Calculated properties

With PET-OMat-S (machine-learned potential), we obtain for Ti2HfCN2 [P3m1] a formation enthalpy of -1.50 eV per atom.
With DFT-PBE, we obtain for CuRu2 [I4/mcm, no. 140] a mean atomic volume of 13.5 Å³/atom.
With PBE+D3(BJ), we obtain for VPtTe4 [C2/m] (-1.5% uniaxial strain along [001]) a mean atomic volume of 24.5 Å³/atom.
With PBE0@PBE, we obtain for a sheet of BiSb5S9 a computed Eg^dir of 1.914 eV.
With DFT (LDA), we obtain for MoNbP3Ta [P-6, no. 174] an average DOS within approximately ±0.2 eV of the Fermi level of 0.414 states/eV per atom.
Calculations on AgCo [P-6m2, no. 187] with DFT-PBEsol yield a net magnetic moment μ of 0.82 μB per atom.
With PET-OMat-S (machine-learned potential), we obtain for α-caesium chloride (under biaxial strain of +1.5% in the (001) plane, other dimensions fixed) a total energy per atom referenced to zero strain of 1.931 meV atom⁻¹ and an average in-plane stress (σxx + σyy)/2 (tensile > 0) of 0.535 GPa.
Calculations on Al6C10Hf3Ta3 [P-3m1, no. 164] with SevenNet-l3i5 (machine-learned potential) yield a mean atomic volume of 11.6 Å³/atom.
With PBE+D3(BJ), we obtain for Bi2SeTe2 [R-3m, no. 166] (under biaxial strain of -3% in the (0001) plane, other dimensions fixed) (remark: doubtful: the gap is so narrow that the bands may be crossed or inverted) a computed Eg^dir of 0.097 eV. When unstrained Bi2SeTe2 (kawazulite, rhombohedral tetradymite-type, R-3m) is measured, the band gap is 0.3 eV (single crystal, 295 K, infrared reflectance with Kramers-Kronig analysis).
Calculations on TaTi [Pmm2, no. 25] with DFT-PBE yield a computed band gap of 0.00 eV.
With RPBE, we obtain for CdZnSeTe [P3m1] (-1.5% uniaxial strain along [1-100]) a computed band gap of 0.74 eV.
With PET-MAD-S 1.6 (machine-learned potential), we obtain for rock-salt scandium(III) nitride ((001) in-plane biaxial strain of -1.5%) a minimum optical phonon frequency ω_min at the Γ point (imaginary modes negative) of 342.8 cm⁻¹.
With HSE06@PBE, we obtain for diniobium pentoxide [P2/m, no. 10] (under uniaxial strain of -2% in the [010] direction) a computed Eg^dir of 4.557 eV. When unstrained Nb2O5 (orthorhombic, Pbam) is measured, the band gap is 3.5 eV.
Calculations on MnFeGaAs [P21] (+0.75% biaxial strain in the (010) plane) with DFT-PBE yield an average DOS within approximately ±0.2 eV of the Fermi level of 0.625 states/eV per atom, a spin polarization P close to the Fermi level of -58.30 % and a largest atomic spin magnetic moment of 1.901 μB.
Calculations on Al2CoTa [I4/mmm, no. 139] with PET-OMat-S (machine-learned potential) (remark: not the ground state) yield a formation enthalpy of -0.09 eV per atom.
With GW (G₀W₀@PBEsol), we obtain for wurtzite aluminium nitride ((0001) in-plane biaxial strain of +1.5%) a computed Eg^dir of 5.465 eV. As measured, unstrained AlN (wurtzite, P63mc) has a band gap of 6.23 eV (direct).
With DFT-r2SCAN, we obtain for a 2D form of Ga4SSe2Te (remark: doubtful) a VBM depth below vacuum of 5.77 eV.
With LAK, we obtain for ZrSiO4 [P-4m2] (remark: doubtful: it includes the strain energy of another functional's geometry) a formation enthalpy of -2.78 eV per atom. Measurements on ZrSiO4 (zircon, I41/amd) find a formation enthalpy of -2023.8 kJ/mol (298 K).
Calculations on delta′-dititanium nitride ((100) in-plane biaxial strain of -0.5%) with DFT-PBEsol yield a lattice parameter c of 8.736 Å, a volumetric mass density of 4.945 g cm⁻³, a mean nearest-neighbour (NN) spacing of 2.029 Å, a smallest first-neighbour distance of nitrogen of 2.029 Å, a longest N–neighbour distance in the first coordination sphere of 2.068 Å and a (100) out-of-plane strain of 0.273 %. When unstrained Ti2N (I41/amd) is measured, a = 4.149, c = 8.786 Å (powder neutron diffraction). When unstrained Ti2N (P42/mnm) is measured, the density is 4.91 g/cm³ (X-ray density).
Calculations on spinel cadmium gallium oxide with PW91 yield a computed band gap of 1.57 eV. In the lab, it shows a band gap of 3.5 eV (powder, diffuse reflectance).
Calculations on RuNi3Si8 [Cmmm] with SevenNet-0 (machine-learned potential) yield a formation enthalpy of -0.40 eV per atom.
With PET-OMat-S (machine-learned potential), we obtain for TiTaSi4 [F222] (-2% biaxial strain in the (010) plane) a mean atomic volume of 14.0 Å³/atom.
Calculations on HgSSeZn [R3m, no. 160] ((0001) in-plane biaxial strain of +2%) with DFT (LDA) yield a total energy per atom referenced to zero strain of 5.609 meV atom⁻¹ and an average in-plane stress (σxx + σyy)/2 (tensile > 0) of 1.915 GPa.
Calculations on As2HgK4 [R-3m, no. 166] with DFT-r2SCAN yield a me* of 0.28 m_e.
Calculations on IrMn3 [P6_3/mmc, no. 194] (under uniaxial strain of -0.75% in the [1-100] direction) with PET-OMAD-S (machine-learned potential) yield a total energy per atom referenced to zero strain of 0.739 meV atom⁻¹ and a stress along the uniaxial loading direction (positive for tension) of -2.795 GPa.
Calculations on AlCu2Ni [Cmmm, no. 65] with SevenNet-l3i5 (machine-learned potential) yield a formation enthalpy of -0.21 eV per atom.
With DFT-PBE, we obtain for Ce2O6Zr [P-3m1, no. 164] ((0001) in-plane biaxial strain of -0.8%) (remark: without LO-TO splitting) a highest Γ-point phonon frequency of 535 cm⁻¹.
Calculations on CdMgO3Zn [Cm, no. 8] with SevenNet-l3i5 (machine-learned potential) yield a bulk modulus B of 110 GPa.
With PET-OMat-S+D3(BJ) (machine-learned potential), we obtain for bismuth(III) iodide [C2/m, no. 12] a mean atomic volume of 42.5 Å³/atom. As measured, BiI3 (R-3) has a volume of 42.23 Å³/atom (diffraction).
Calculations on A15 Mo3Ga [Pm-3n] (+1% biaxial strain in the (001) plane) with DFT-PBE yield a volumetric mass density of 9.555 g cm⁻³, a mean nearest-neighbour (NN) spacing of 2.561 Å, a smallest first-neighbour distance of gallium of 2.771 Å, a longest Ga–neighbour distance in the first coordination sphere of 2.803 Å and a (001) out-of-plane strain of -0.586 %.
With SCAN, we obtain for As2LaNi2 [I4/mmm, no. 139] an average DOS within approximately ±0.2 eV of the Fermi level of 0.465 states/eV per atom.
Calculations on HfO6Sr2Ta [P4/mcc, no. 124] with DFT-PBE yield a volumetric mass density of 7.674 g cm⁻³, a mean nearest-neighbour (NN) spacing of 2.170 Å, a cell parameter a of 5.752 Å, a lattice parameter c of 8.249 Å and a ⟨dNN⟩ (Ta site, 6-fold coordination) of 2.044 Å.